Simulation summary

At the r2SCAN with HSE06 band edges level, an indium-on-gallium antisite defect (In_Ga) in ordered In0.5Ga0.5N [Pmc21] (in equilibrium with the competing phases the host would decompose into) shows a formation energy with Fermi level at valence band top (charge 0) of 0.13 eV.
At the r2SCAN+rVV10 level, ZrTiGe2Te2 [P4mm] shows an exfoliation energy of 28.9 meV/Å², an exfoliation energy of 66 meV/atom, a layer states at Fermi level of 0.27 per eV per atom, a layer band overlap of 0.67 eV and a layer step in vacuum level of 0.19 eV.
According to r2SCAN, SrTiO3(100) [P4mm] (top layer half a layer of TiO2, then SrO, from the bulk band edges) has an electron affinity of 3.5 eV. When SrTiO3 (perovskite, Pm-3m) is measured, the electron affinity is 4.1 eV (single crystal).
According to r2SCAN, a chemically disordered alloy of S0.071Sn0.929O2 [P42/mnm] has a mean nearest neighbour distances (Sn–O) of 2.07 Å and a mean nearest neighbour distances (S–O) of 2.07 Å.
According to r2SCAN, Zr3PdPt2In2Ga(011) [Amm2] (top layer half a layer of In, then ZrIn) has a work function of 4.2 eV.
At the HSE06 level, O on N's site in Zr2N2Se [P63/mmc] shows a transition level above valence band (+1/0) of 1.14 eV and a transition level below conduction band (+1/0) of 0.01 eV.
At the r2SCAN level, Ca2Zn6Ga(10-11) [P-3m1] (top layer Ca, then Zn) shows a tensile surface stress averaged over directions of 0.7 N/m.
According to r2SCAN+rVV10, a chemically disordered alloy of Y0.267Sn0.733Te [Fm-3m] (remark: The cell didn't keep the structure that is given, since its atoms moved up to 1.8 Å from their sites and it was strained by 9%, so its values are those of a distorted form) has a mean lengths of the given structures bonds (Sn–Te) of 3.38 Å and a mean lengths of the given structures bonds (Y–Te) of 3.11 Å.
At the HSE06 level, a chlorine-on-oxygen substitution (Cl_O) in Sn3O4 [P42/mbc] (at (x, y, z) = (0.33, 0.83, 0.25), Wyckoff 8g) (remark: further charges may be stable) shows a transition level above valence band (+1/-1) of 1.77 eV and a transition level below conduction band (+1/-1) of 0.58 eV.
At the r2SCAN level, a chemically disordered alloy of Tc0.367Si0.633C [F-43m] shows a mean sizes of spin moments in atomic spheres (Tc) of 0.20 μB.
At the r2SCAN level, ZrAuIn(311) [F-43m] (top layer half a layer of Au, then Zr) shows a work function of 3.4 eV.
At the HSE06 level, the (021) surface of GaAl7N8 [Cm] (ending in GaAl3N4 over Al4N4, from the bulk band edges) shows an electron affinity of 1.4 eV.